First-principles data

PET-MAD-S 1.6 (machine-learned potential) gives Rb2CuBiF6 (space group P4/mmm) an average volume per atom of 18.3 Å3/atom. PET-MAD-S 1.6 (machine-learned potential) gives a sheet of TaMoSe4 (uniaxial strain of +3% in the sheet plane, transverse to the shortest primitive vector) an elastic strain energy of 7.734 meV per atom and a σ2D (uniaxial, tensile positive) of 2.483 N/m. DFT (PBE) predicts that H4MnO2Cl2 (space group C2/m) has an average volume per atom of 14.3 Å3/atom. As measured, H4MnO2Cl2 (C2/m) has a volume of 13.22 Å³/atom (diffraction). PBE0@PBE predicts that SnGe3HfSiN8 (space group Pm) has a computed minimum direct band gap of 3.493 eV. DFT (PBE) predicts that Pr11Cr4In9 (space group Cmmm) has an enthalpy of formation of -0.21 eV per atom. DFT-LDA predicts that MgHfO3 (space group Cm) (at the lattice parameters of CdHfO3) has a computed Eg of 3.35 eV. vdW-DF-C09 predicts that Sc4SeTe5 (space group Cm) (remark: doubtful: it includes the strain energy of another functional's geometry) has an enthalpy of formation of -1.18 eV per atom. DFT (PBEsol) predicts that defect chalcopyrite ZnIn2Te4 (remark: without LO-TO splitting) has a highest phonon wavenumber at q = 0 (without LO–TO splitting) of 182 cm⁻¹. As measured, it has a highest zone-centre phonon of 171 cm⁻¹ (far-infrared reflectivity). GFN1-xTB (tight binding) gives wurtzite CuCl (space group P63mc) (-0.8% uniaxial strain along [1-100]) a lowest q = 0 optical phonon frequency ν_opt (minus sign if imaginary) of 50.56 cm⁻¹. GLLB-SC gives smithsonite (ZnCO3) (space group R-3c) (+1% biaxial strain in the (0001) plane) an average electron effective mass of 0.70 m_e. PET-OMat-S (machine-learned potential) gives LiFePO4 (space group Pnma) (-3% biaxial strain in the (001) plane) (remark: not the ground state) an elastic strain energy of 11.92 meV per atom and a direction-averaged in-plane stress σip (positive for tension) of -6.122 GPa. DFT (PBEsol) predicts that TiWNb2Co8 (space group P3m1) has a theoretical density of 10.33 g cm⁻³, a ⟨dNN⟩ of 2.441 Å, a length of lattice vector a of 4.663 Å, a cell length c of 7.591 Å and an average distance from the W site to its 16 nearest neighbors of 2.745 Å.